DFT results

Task: estimate the rVV10 result for CrFeSe$_2$ (P$\bar{4}$m2) (remark: not the ground state).
Answer: elastic stiffness coefficient c$_{12}$ 63.45 GPa, elastic stiffness coefficient c$_{13}$ 18.11 GPa, elastic stiffness coefficient c$_{33}$ 44.21 GPa, elastic stiffness coefficient c$_{44}$ 13.00 GPa, max. atomic spin moment m$_s$ 1.733 Bohr magnetons and ν$_H$ 0.268

Q: What does DFT-PBEsol give for TiNbMn2 (P4/mmm)?
A: The elastic stiffness coefficient c$_{12}$ is 119.6 GPa, the elastic stiffness coefficient c$_{13}$ is 120.7 GPa, the elastic stiffness coefficient c$_{33}$ is 403.7 GPa, the elastic stiffness coefficient c$_{44}$ is 60.25 GPa, the max. atomic spin moment m$_s$ is 0.278 Bohr magnetons and the ν$_H$ is 0.324.

Q: What does DFT-PBEsol give for CoNiCd$_2$ (P4/mmm)?
A: The elastic stiffness coefficient c$_{12}$ is 104.0 GPa, the elastic stiffness coefficient c$_{13}$ is 121.0 GPa, the elastic stiffness coefficient c$_{33}$ is 130.6 GPa, the elastic stiffness coefficient c$_{44}$ is 87.96 GPa, the max. atomic spin moment m$_s$ is 1.214 Bohr magnetons and the ν$_H$ is 0.353.

Task: estimate the DFT-PBEsol result for MnRuPtAl (F$\bar{4}$3m).
Answer: elastic stiffness coefficient c$_{12}$ 179.0 GPa, elastic stiffness coefficient c$_{44}$ 137.4 GPa, max. atomic spin moment m$_s$ 3.397 Bohr magnetons, ν$_H$ 0.301, longitudinal sound velocity v$_l$ (polycrystalline) 5.559 km/s and polycrystalline shear wave velocity 2.964 km/s

Task: estimate the vdW-DF-cx result for FeGaPb (F-43m) (remark: not the ground state).
Answer: elastic stiffness coefficient c$_{12}$ 46.56 GPa, elastic stiffness coefficient c$_{44}$ 18.61 GPa, max. atomic spin moment m$_s$ 2.187 Bohr magnetons, ν$_H$ 0.347, longitudinal sound velocity v$_l$ (polycrystalline) 3.273 km/s and polycrystalline shear wave velocity 1.586 km/s

Task: estimate the DFT-PBEsol result for Mn$_2$FeZn (P4/mmm).
Answer: elastic stiffness coefficient c$_{12}$ 148.6 GPa, elastic stiffness coefficient c$_{13}$ 137.7 GPa, elastic stiffness coefficient c$_{33}$ 211.2 GPa, elastic stiffness coefficient c$_{44}$ 143.3 GPa, max. atomic spin moment m$_s$ 2.346 Bohr magnetons and ν$_H$ 0.274

Q: What does DFT-PBEsol give for CrSi$_2$ (P4/mmm) (remark: not the ground state)?
A: The elastic stiffness coefficient c$_{12}$ is 113.2 GPa, the elastic stiffness coefficient c$_{13}$ is 125.1 GPa, the elastic stiffness coefficient c$_{33}$ is 272.7 GPa, the elastic stiffness coefficient c$_{44}$ is 117.7 GPa, the max. atomic spin moment m$_s$ is 1.390 Bohr magnetons and the ν$_H$ is 0.275.
Experimentally, CrSi2 (P6222) has a Poisson's ratio of 0.16 (single crystal).

Q: What does DFT-PBEsol give for WPt$_4$Al$_3$ (P4/mmm) (remark: doubtful: two programs disagree under PBEsol)?
A: The elastic stiffness coefficient c$_{12}$ is 135.8 GPa.

Q: What does DFT-PBEsol give for La2TiTe (R-3m) (remark: not the ground state)?
A: The elastic stiffness coefficient c$_{12}$ is 28.35 GPa, the elastic stiffness coefficient c$_{13}$ is 38.09 GPa, the elastic stiffness coefficient c$_{33}$ is 82.07 GPa, the elastic stiffness coefficient c$_{44}$ is 19.21 GPa, the max. atomic spin moment m$_s$ is 1.499 Bohr magnetons and the ν$_H$ is 0.374.

Q: What does DFT-PBEsol give for AgCoZnGa (F-43m)?
A: The elastic stiffness coefficient c$_{12}$ is 142.5 GPa, the elastic stiffness coefficient c$_{44}$ is 68.30 GPa, the max. atomic spin moment m$_s$ is 0.506 Bohr magnetons and the ν$_H$ is 0.420.

Q: What does DFT-PBEsol give for Ce2O2Te (P-3m1)?
A: The elastic stiffness coefficient c$_{12}$ is 62.98 GPa, the elastic stiffness coefficient c$_{13}$ is 58.79 GPa, the elastic stiffness coefficient c$_{33}$ is 163.0 GPa, the elastic stiffness coefficient c$_{44}$ is 63.58 GPa, the ν$_H$ is 0.260 and the longitudinal sound velocity v$_l$ (polycrystalline) is 4.775 km/s.

Q: What does DFT-PBEsol give for VFe$_2$ (I4/mmm) (remark: doubtful)?
A: The elastic stiffness coefficient c$_{12}$ is 179.8 GPa, the elastic stiffness coefficient c$_{13}$ is 147.7 GPa, the elastic stiffness coefficient c$_{33}$ is 355.1 GPa, the elastic stiffness coefficient c$_{44}$ is 103.9 GPa, the max. atomic spin moment m$_s$ is 1.980 Bohr magnetons and the ν$_H$ is 0.303.

Task: estimate the rVV10 result for MnFeS$_2$ (P$\bar{4}$m2) (remark: doubtful).
Answer: elastic stiffness coefficient c$_{12}$ 29.13 GPa, elastic stiffness coefficient c$_{13}$ 18.23 GPa, elastic stiffness coefficient c$_{33}$ 32.22 GPa, elastic stiffness coefficient c$_{44}$ 10.30 GPa, max. atomic spin moment m$_s$ 2.880 Bohr magnetons and ν$_H$ 0.240

Q: What does DFT-PBEsol give for RhCu (Pm$\bar{3}$m)?
A: The elastic stiffness coefficient c$_{12}$ is 215.9 GPa, the elastic stiffness coefficient c$_{44}$ is 144.6 GPa, the max. atomic spin moment m$_s$ is 0.653 Bohr magnetons and the ν$_H$ is 0.393.

Q: What does DFT (LDA) give for Co$_2$AlSi (Fm$\bar{3}$m)?
A: The elastic stiffness coefficient c$_{12}$ is 192.0 GPa, the elastic stiffness coefficient c$_{44}$ is 140.7 GPa, the max. atomic spin moment m$_s$ is 0.458 Bohr magnetons, the ν$_H$ is 0.309, the longitudinal sound velocity v$_l$ (polycrystalline) is 7.373 km/s and the polycrystalline shear wave velocity is 3.874 km/s.

Q: What does DFT-PBEsol give for MnFe2Ni (R-3m) (remark: doubtful)?
A: The elastic stiffness coefficient c$_{12}$ is 136.4 GPa, the elastic stiffness coefficient c$_{13}$ is 85.72 GPa, the elastic stiffness coefficient c$_{33}$ is 470.3 GPa, the elastic stiffness coefficient c$_{44}$ is 112.3 GPa, the max. atomic spin moment m$_s$ is 1.368 Bohr magnetons and the ν$_H$ is 0.244.

Q: What does rVV10 give for MnFeSe$_2$ (P$\bar{4}$m2) (remark: doubtful: the run may have ended in a false, metastable or unconverged electronic or spin state)?
A: The elastic stiffness coefficient c$_{12}$ is 80.02 GPa, the elastic stiffness coefficient c$_{13}$ is 22.94 GPa, the elastic stiffness coefficient c$_{33}$ is 55.43 GPa, the elastic stiffness coefficient c$_{44}$ is 12.65 GPa and the max. atomic spin moment m$_s$ is 1.894 Bohr magnetons.

Q: What does DFT-PBEsol give for NiAuCu2 (R3m)?
A: The elastic stiffness coefficient c$_{12}$ is 148.3 GPa, the elastic stiffness coefficient c$_{13}$ is 120.9 GPa, the elastic stiffness coefficient c$_{33}$ is 279.0 GPa, the elastic stiffness coefficient c$_{44}$ is 53.23 GPa, the max. atomic spin moment m$_s$ is 0.310 Bohr magnetons and the ν$_H$ is 0.354.

Q: What does DFT-PBEsol give for ScMnCuPt (F$\bar{4}$3m)?
A: The elastic stiffness coefficient c$_{12}$ is 132.0 GPa, the elastic stiffness coefficient c$_{44}$ is 64.42 GPa, the max. atomic spin moment m$_s$ is 3.851 Bohr magnetons and the ν$_H$ is 0.400.

Task: estimate the DFT-PBEsol result for FePt$_2$Hg (P4/mmm).
Answer: elastic stiffness coefficient c$_{12}$ 115.3 GPa, elastic stiffness coefficient c$_{13}$ 162.2 GPa, elastic stiffness coefficient c$_{33}$ 246.7 GPa, elastic stiffness coefficient c$_{44}$ 50.44 GPa, max. atomic spin moment m$_s$ 3.038 Bohr magnetons and ν$_H$ 0.368

Task: estimate the DFT-PBEsol result for Re2CoGa (F-43m).
Answer: elastic stiffness coefficient c$_{12}$ 263.1 GPa, elastic stiffness coefficient c$_{44}$ 112.5 GPa, max. atomic spin moment m$_s$ 1.312 Bohr magnetons and ν$_H$ 0.401

Q: What does DFT-PBEsol give for Mn$_3$Si (Pm$\bar{3}$m)?
A: The elastic stiffness coefficient c$_{12}$ is 218.4 GPa, the elastic stiffness coefficient c$_{44}$ is 159.0 GPa, the max. atomic spin moment m$_s$ is 1.611 Bohr magnetons and the ν$_H$ is 0.350.
Experimentally, Mn3Si (D0_3, Fm-3m) has an ordered moment of 0.19 μB (for Mn, 4.2 K, B/D sites).

Task: estimate the DFT-PBEsol result for RbVSe$_2$ (I$\bar{4}$m2).
Answer: elastic stiffness coefficient c$_{12}$ 16.64 GPa, elastic stiffness coefficient c$_{13}$ 23.85 GPa, elastic stiffness coefficient c$_{33}$ 46.63 GPa, elastic stiffness coefficient c$_{44}$ 17.00 GPa, max. atomic spin moment m$_s$ 1.848 Bohr magnetons and ν$_H$ 0.297

Task: estimate the DFT-PBEsol result for CrCu$_3$ (Fm$\bar{3}$m) (remark: not the ground state).
Answer: elastic stiffness coefficient c$_{12}$ 140.7 GPa, elastic stiffness coefficient c$_{44}$ 109.3 GPa, max. atomic spin moment m$_s$ 2.990 Bohr magnetons and ν$_H$ 0.384